SrHgSn (F-43m) by r²SCAN+rVV10 → V/N 30.5 Å3/atom
SrCaPd2O5 (P21212) by r²SCAN → V/N 14.3 Å3/atom
RbNaCoMnSe3 (P-1) by r²SCAN → V/N 26.7 Å3/atom
Al5As4P (I-4m2) by r²SCAN+rVV10 → V/N 22.2 Å3/atom
Ni3VO5 (C2/m) by r²SCAN+U → V/N 9.9 Å3/atom
ZrTi2S6 (P-31m) by rev-vdW-DF2 → V/N 20.1 Å3/atom
MnAlB4 (I-4m2) by r²SCAN → V/N 8.0 Å3/atom
MnInO(AsO4) (P-1) by r²SCAN+U+rVV10 → V/N 12.6 Å3/atom
NdPd3H4 (Cmm2) by r²SCAN+rVV10 → V/N 10.8 Å3/atom
CuScO(AsO4) (Pnma) by r²SCAN+U → V/N 12.4 Å3/atom
SnO2(N2O4) (Pca21) by r²SCAN+rVV10 → V/N 12.1 Å3/atom
Zn3TeSe2O4 (P1) by r²SCAN+rVV10 → V/N 17.6 Å3/atom
TiV3Co2AlB12 (Imm2) by r²SCAN → V/N 7.9 Å3/atom
MnFeHfN3 (Imm2) by r²SCAN → V/N 10.2 Å3/atom
Y2Mn3Ni (R-3m) by r²SCAN → V/N 18.5 Å3/atom
Pt3AgO (P21/c) by r²SCAN → V/N 14.6 Å3/atom
ScAlTiO5 (P-1) by r²SCAN → V/N 10.3 Å3/atom
zinc-blende cobalt monoxide by r²SCAN+U → V/N 11.9 Å3/atom [experiment: CoO (Fm-3m): volume = 9.65 Å³/atom (diffraction)]
Si3N4 (Pmn21) by r²SCAN → V/N 10.3 Å3/atom [experiment: Si3N4 (P63/m): volume = 10.39 Å³/atom (200 K, diffraction)]
V2Pd2Pt (Immm) by r²SCAN → V/N 14.4 Å3/atom
La2MoO6 (C2/c), NM calculation by r²SCAN → V/N 13.6 Å3/atom [experiment: La2MoO6 (I-42m): volume = 14.85 Å³/atom (diffraction)]
Ti4SiN3 (P63/mmc) by r²SCAN → V/N 10.9 Å3/atom
Mn7HfO12 (Pa-3) by r²SCAN+U → V/N 11.2 Å3/atom
MnSb2Se5 (P21/m) by r²SCAN+rVV10 → V/N 26.4 Å3/atom